[r²SCAN] WC-type ZrSe (remark: without LO-TO splitting): highest optical phonon frequency at Γ = 235 cm⁻¹
[PBEsol] Heusler TaNi2Al (remark: without LO-TO splitting): highest optical phonon frequency at Γ = 303 cm⁻¹
[PET-OMat-S (machine-learned potential)] Nb4InGeN2 in P-6m2, #187 (remark: without LO-TO splitting): highest optical phonon frequency at Γ = 505 cm⁻¹
[r²SCAN] Nb7Ge in Pm-3, #200 (remark: without LO-TO splitting): highest optical phonon frequency at Γ = 259 cm⁻¹
[r²SCAN] SrCaLi in P4/nmm, #129 (remark: without LO-TO splitting): highest optical phonon frequency at Γ = 244 cm⁻¹
[HSE06] LaNiBi in F-43m, #216 (remark: without LO-TO splitting): highest optical phonon frequency at Γ = 141 cm⁻¹
[MACE-MPA-0 (machine-learned potential)] Al4Ge in I4/m, #87 (remark: without LO-TO splitting): highest optical phonon frequency at Γ = 236 cm⁻¹
[PBEsol] platinum pernitride in Pa-3, #205, -0.75% [001] uniaxial strain (remark: without LO-TO splitting): highest optical phonon frequency at Γ = 920 cm⁻¹ [experimental value: unstrained PtN2 (Pa-3): highest zone-centre phonon 892 cm⁻¹ (Raman)]
[r²SCAN] Ga4AlN5 in I-4m2, #119, at 8 GPa (remark: without LO-TO splitting): highest optical phonon frequency at Γ = 816 cm⁻¹
[PBEsol] WGe in P213, -1.5% uniaxial strain along [111] (remark: without LO-TO splitting): highest optical phonon frequency at Γ = 306 cm⁻¹
[PBEsol] AgYAl4 in Immm (remark: without LO-TO splitting): highest optical phonon frequency at Γ = 336 cm⁻¹
[CHGNet 0.3.0+D3(BJ) (machine-learned potential)] KY2FeO6 in R-3, #148 (remark: without LO-TO splitting): highest optical phonon frequency at Γ = 659 cm⁻¹
[PET-MAD-S 1.6 (machine-learned potential)] Al2AsSb in P-4m2, #115 (remark: without LO-TO splitting): highest optical phonon frequency at Γ = 358 cm⁻¹
[r²SCAN] CsIF6 in R-3 (remark: without LO-TO splitting): highest optical phonon frequency at Γ = 565 cm⁻¹
[MACE-MPA-0 (machine-learned potential)] Co4Si in I4/m, #87, -1% [001] uniaxial strain (remark: without LO-TO splitting): highest optical phonon frequency at Γ = 267 cm⁻¹
[r²SCAN] Zr3Ti3Ge2As in P-62m, #189 (remark: without LO-TO splitting): highest optical phonon frequency at Γ = 314 cm⁻¹
[PBEsol] Sr2AuAs in Fm-3m, #225, in the Ba2AuAs lattice (remark: without LO-TO splitting): highest optical phonon frequency at Γ = 107 cm⁻¹
[r²SCAN] Tl2GeSeTe in P21/m (remark: without LO-TO splitting): highest optical phonon frequency at Γ = 229 cm⁻¹
[PBEsol] PtPd2 in Cmcm, #63, under uniaxial strain of -4.5% in the [001] direction, other dimensions fixed (remark: without LO-TO splitting): highest optical phonon frequency at Γ = 252 cm⁻¹
[optB88-vdW] CsKH2 in R3m, #160 (remark: without LO-TO splitting): highest optical phonon frequency at Γ = 775 cm⁻¹
[r²SCAN] rock-salt yttrium mononitride, +3.6% shear, axes [001] and [110] (remark: without LO-TO splitting): highest optical phonon frequency at Γ = 203 cm⁻¹
[PBEsol] Sc3GeS2 in P-3m1 (remark: without LO-TO splitting): highest optical phonon frequency at Γ = 322 cm⁻¹
[r²SCAN] KRb2TlCl6 in R-3 (remark: without LO-TO splitting): highest optical phonon frequency at Γ = 259 cm⁻¹
[r²SCAN] ZrRu2Sn in Fm-3m, #225, -0.5% equibiaxial strain in (001) (remark: without LO-TO splitting): highest optical phonon frequency at Γ = 218 cm⁻¹
[HSE06+D3(BJ)] Hg2AsI2 in P-1, #2 (remark: without LO-TO splitting): highest optical phonon frequency at Γ = 256 cm⁻¹
[r²SCAN] SrMgAgSn2 in I-4m2, #119, +1.5% [001] uniaxial strain (remark: without LO-TO splitting): highest optical phonon frequency at Γ = 232 cm⁻¹
[SevenNet-l3i5 (machine-learned potential)] Ga4PAsSb2 in R3m, #160, at 4.5 GPa (remark: without LO-TO splitting): highest optical phonon frequency at Γ = 363 cm⁻¹
[r2SCAN+D3(BJ)] In3GaTe2SeS in Cm, #8, +4.5% shear, axes [001] and [010] (remark: without LO-TO splitting): highest optical phonon frequency at Γ = 287 cm⁻¹
[LDA] ScCoFeGe2 in I-4m2, #119 (remark: without LO-TO splitting): highest optical phonon frequency at Γ = 358 cm⁻¹
[r²SCAN] SrGeNb2O8 in C2/m, -2% biaxial strain in the (001) plane (remark: without LO-TO splitting): highest optical phonon frequency at Γ = 917 cm⁻¹
[PBEsol] NaBa2SbO in P4/mmm, #123 (remark: without LO-TO splitting): highest optical phonon frequency at Γ = 231 cm⁻¹
[r²SCAN] CoNi2Cu in P4/mmm, #123, in the CoPt2Cu lattice (remark: without LO-TO splitting): highest optical phonon frequency at Γ = 191 cm⁻¹